ordered Zn0.4Hg0.6Te (space group No. 119) by B3PW91 → calculated lowest direct bandgap 0.899 eV
Mg3Zn4S5Se2 (space group No. 160), applied [0001]–[11-20] shear of +3.6% by HSE → calculated lowest direct bandgap 2.936 eV, energy difference ΔE with respect to the unstrained lattice 1.745 meV/atom, shearing stress (τ) 0.703 GPa
γ-Si3N4, applied [001]–[110] shear of +5.4% by HSE → calculated lowest direct bandgap 4.043 eV [expt.: unstrained Si3N4 (Fd-3m): band gap = 5.05 eV]
W3MoS4O4 (space group No. 6), uniaxial strain ∥ [100]: -1% by HSE06+D3(BJ) → calculated lowest direct bandgap 1.742 eV
Sc2InGaN4 (space group No. 156), uniaxial strain ∥ [0001]: +0.8% by GW (G0W0 from r²SCAN) → calculated lowest direct bandgap 2.454 eV
Rb2AuAs (space group No. 63) by GW (G0W0 from HSE06) → calculated lowest direct bandgap 1.968 eV
Ge2N2O (space group Cmc21) by HISS → calculated lowest direct bandgap 5.529 eV
stannite Cu2CdGeSe4 by B3PW91 → calculated lowest direct bandgap 1.148 eV [expt.: band gap = 1.2 eV (tetragonal stannite, single crystal, 300 K, optical absorption)]
α-PbBiVO5, P = 10 GPa by DFT-LDA → calculated lowest direct bandgap 2.609 eV
SrFe2S4 (space group No. 87) by LDA+U → calculated lowest direct bandgap 1.659 eV
Sr4N2HBr (space group No. 166) by HSE → calculated lowest direct bandgap 2.895 eV
GeBiF5 (space group No. 15) by r²SCAN → calculated lowest direct bandgap 3.526 eV
SrTe (space group No. 194), P = 1.5 GPa by HSE → calculated lowest direct bandgap 2.814 eV [expt.: SrTe (Fm-3m) at ambient pressure: smallest direct gap = 3.6 eV (optical spectroscopy)]
MgZrTeO6 (space group P312), +1% biaxial strain in the (11-20) plane by DD-RSH-CAM → calculated lowest direct bandgap 5.995 eV
Bi2Se5 (space group No. 43) by MS0 → calculated lowest direct bandgap 0.673 eV
InGaZnO4 (space group No. 160), uniaxial strain ∥ [1-100]: -1.5% by GGA-PBEsol → calculated lowest direct bandgap 1.143 eV [expt.: unstrained InGaZnO4 (R-3m): band gap = 3.27 eV (powder, optical gap)]